DFT results

- CGe2Si5 (space group I-42m), shear strain of +2.25% between the [110] and [001] directions: HISS theoretical lowest direct bandgap 1.143 eV, total energy per atom referenced to zero strain 2.954 meV per atom, shear component of the stress tensor 2.419 GPa
- Sn3Si7 (space group I-4m2): HISS (remark: doubtful) theoretical lowest direct bandgap 0.270 eV
- MoWS6 (space group P4/n): DD-r2SCANH theoretical lowest direct bandgap 2.019 eV
- wurtzite CdTe, +0.75% equibiaxial strain in (11-20): PBEsol0 theoretical lowest direct bandgap 1.816 eV; vs measured: CdTe (P63mc): band gap 1.47 eV (film, UV-Vis absorption)
- marcasite-type RuTe2 (space group Pnnm): r²SCAN theoretical lowest direct bandgap 1.250 eV
- Cs4SeS5 (space group Cm), cell parameters taken from Fr4SeS5: HSE06 theoretical lowest direct bandgap 2.326 eV
- Ca2AlBiO6 (space group I4/m): HSE06 theoretical lowest direct bandgap 3.126 eV
- TiPt2O6 (space group P-31m): B3LYP theoretical lowest direct bandgap 2.636 eV
- LiAuO2 (space group Cmcm): AM05 theoretical lowest direct bandgap 1.522 eV
- Ruddlesden–Popper Sr3Ti2O7 (space group I4/mmm), shear strain of +1.5% between the [100] and [001] directions: HSE06 theoretical lowest direct bandgap 3.698 eV
- Ba2CaS3 (space group Immm): DD-r2SCANH theoretical lowest direct bandgap 3.757 eV
- RbYIn2Cl6 (space group R3): LDA theoretical lowest direct bandgap 3.570 eV
- SnGeSi4 (space group I-4m2), +3.6% shear strain between [110] and [001]: r²SCAN theoretical lowest direct bandgap 0.375 eV
- SbN9 (space group R-3), at p = 2 GPa: GW (G0W0@PBEsol) theoretical lowest direct bandgap 4.127 eV
- Al5As4Sb (space group I-4m2), -0.5% uniaxial strain along [001]: DD-RSH-CAM theoretical lowest direct bandgap 1.910 eV
- K2NiF4-type Ba2SnO4, shear strain of +4.5% between the [001] and [100] directions: MS1 theoretical lowest direct bandgap 3.526 eV
- In3Ga2P2Sb3 (space group C2), -0.8% equibiaxial strain in (010): r2SCAN+D3(BJ) theoretical lowest direct bandgap 0.640 eV
- ScGaAl2N4 (space group P-42m), +1% equibiaxial strain in (001): HSE06 theoretical lowest direct bandgap 4.600 eV
- Rb2YSbTe4 (space group P2/m): DSH theoretical lowest direct bandgap 2.011 eV
- AlSnSe3 (space group P-31m): r2SCAN+rVV10 theoretical lowest direct bandgap 1.211 eV
- CdSiP2 (space group I-42d): PBE0 theoretical lowest direct bandgap 2.681 eV; vs measured: smallest direct gap 2.75 eV (chalcopyrite, 300 K, A, B, C transitions unresolved, electroreflectance)
- Cd4SnTe5 (space group R3m), cell parameters taken from Cd4ZnTe5: r2SCANh+SOC theoretical lowest direct bandgap 1.729 eV
- Sr2MgH6 (space group P-3m1): DSH theoretical lowest direct bandgap 4.853 eV
- LaY2F3At6 (space group Cm): optB88-vdW theoretical lowest direct bandgap 2.014 eV